First-principles data

Crystal & Symmetry & System & lab value & Method & Remark & Result \\
\hline
Hf3C2 & P63/mmc & at 6 GPa & - & rSCAN & - & density of states within about 0.2 eV of the Fermi level 0.230 states/eV per atom \\
FeCrSeTe & #156 & - & - & DFT-PBEsol & - & net magnetic moment 1.0 μB per atom \\
ordered Hg0.2Zn0.8S0.6Se0.4 & #8 & under biaxial strain of -1% in the (0001) plane & - & HSE06@PBE & - & theoretical band gap 1.1 eV \\
AlMg3 & #221 & - & - & PET-OMat-S (machine-learned potential) & - & longitudinal speed of sound in a polycrystal 5.602 km/s; transverse speed of sound in a polycrystal 3.182 km/s; elastic Debye temperature 381.6 K \\
CuNi2Co & #12 & under biaxial strain of +1% in the (001) plane & - & DFT (LDA) & - & density of states within about 0.2 eV of the Fermi level 1.119 states/eV per atom; mean Fermi velocity 2.506 10⁵ m/s; spin polarisation near the Fermi level -67.95 %; largest spin moment on one atom 1.571 μB \\
Ca3WO6 & R-3 & at 16 GPa & Ca3WO6 (P21/c) at ambient pressure: volume 12.91 Å³/atom (diffraction) & SevenNet-l3i5 (machine-learned potential) & - & volume 13 Å³ per atom \\
Ge2ZrTiO8 & P2 & +1.5% biaxial strain in the (001) plane & - & DFT-r2SCAN & - & energy relative to the unstrained cell 4.395 meV/atom; mean in-plane stress, positive in tension 4.159 GPa \\
Pt4SiGe3 & Pm & +3% biaxial strain in the (001) plane & - & DFT-r2SCAN & - & density of states within about 0.2 eV of the Fermi level 0.243 states/eV per atom; energy relative to the unstrained cell 19.58 meV/atom; mean in-plane stress, positive in tension 6.226 GPa \\
ZnCa3F8 & #65 & biaxially strained by -3.6% in the (100) plane, cell otherwise fixed & - & DFT-PBEsol & - & energy relative to the unstrained cell 28.51 meV/atom; mean in-plane stress, positive in tension -8.981 GPa \\
tungsten trioxide (WO3) & #63 & - & - & revPBE & doubtful & hole mass (harmonic mean over directions) 1.633 m_e \\
In2BAlSb4 & P-4m2 & - & - & MACE-MPA-0 (machine-learned potential) & without LO-TO splitting & highest zone-center phonon frequency 374 cm⁻¹ \\
CdSc2PbO6 & P-6m2 & on the lattice of ZnSc2PbO6 & - & HSEsol & - & theoretical smallest direct gap 0.700 eV \\
In4PAs3 & R3m & - & - & PET-OMat-S+D3(BJ) (machine-learned potential) & - & bulk modulus 56 GPa \\
lanthanum niobate (LaNbO4) & #115 & - & LaNbO4 (C2/c): volume 13.95 Å³/atom (diffraction) & DFT-r2SCAN & - & volume 13 Å³ per atom \\
CrBa2SO6 & #139 & - & - & PBE+U & - & largest spin moment on one atom 3.710 μB \\
CrHg2OF5 & #144 & - & - & PBE+U & - & formation energy -2.0 eV per atom \\
Sn2Na & #227 & - & Sn2Na (C2/m): volume 28.91 Å³/atom (150 K, diffraction) & PBE+D3(BJ) & - & volume 29 Å³ per atom \\
ordered PbZr0.5Ti0.5O3 & #25 & - & - & DFT (LDA) & doubtful: it includes the strain energy of another functional's geometry & formation energy -2.7 eV per atom \\
NbAlPb2O6 & #123 & biaxially strained by +2% in the (100) plane, cell otherwise fixed & - & DFT-PBE & - & energy relative to the unstrained cell 10.82 meV/atom; mean in-plane stress, positive in tension 6.969 GPa \\
VNaGe3O8 & #2 & - & - & PBE+U & - & formation energy -2.2 eV per atom \\
AlScBN3 & #156 & - & - & MACE-MPA-0 (machine-learned potential) & - & volume 10 Å³ per atom \\
PdCd3 & Pm-3m & +1.5% uniaxial strain along [001] & - & vdW-DF2 & - & lowest optical phonon at the zone centre (negative if imaginary) 56.47 cm⁻¹ \\
In3SbS2Se4 & Cm & - & - & PET-MAD-S 1.6+D3(BJ) (machine-learned potential) & without LO-TO splitting & highest zone-center phonon frequency 304 cm⁻¹ \\
AlGaInP3 & #156 & - & - & PET-OMat-S (machine-learned potential) & - & bulk modulus 71 GPa \\
InAlP2 & P-4m2 & +1.6% biaxial strain in the (001) plane & - & PET-MAD-S 1.6 (machine-learned potential) & without LO-TO splitting & highest zone-center phonon frequency 398 cm⁻¹ \\
L12-ordered Au3Ag & - & under biaxial strain of +1.5% in the (001) plane & - & PBE+SOC & - & volume 18 Å³ per atom \\
cubic germanium telluride & #225 & - & volume 27.16 Å³/atom (diffraction) & revPBE & - & volume 28 Å³ per atom \\
BaAlPb & P-6m2 & - & - & PET-MAD-S 1.6 (machine-learned potential) & - & volume 34 Å³ per atom \\
SnAlLa6 & #123 & - & - & DFT-PBE & - & lowest optical phonon at the zone centre (negative if imaginary) 51.61 cm⁻¹ \\
RuAl2 & #225 & - & - & PET-OMAD-S (machine-learned potential) & without LO-TO splitting & highest zone-center phonon frequency 325 cm⁻¹ \\
PdPtTa6 & #123 & - & - & DFT-r2SCAN & doubtful: it includes the strain energy of another functional's geometry & formation energy -0.2 eV per atom \\
sodium disulfide (NaS) & #221 & - & - & DFT-PBE & - & density of states within about 0.2 eV of the Fermi level 0.935 states/eV per atom; mean Fermi velocity 4.789 10⁵ m/s; energy relative to the P63/mmc structure 381.0 meV/atom \\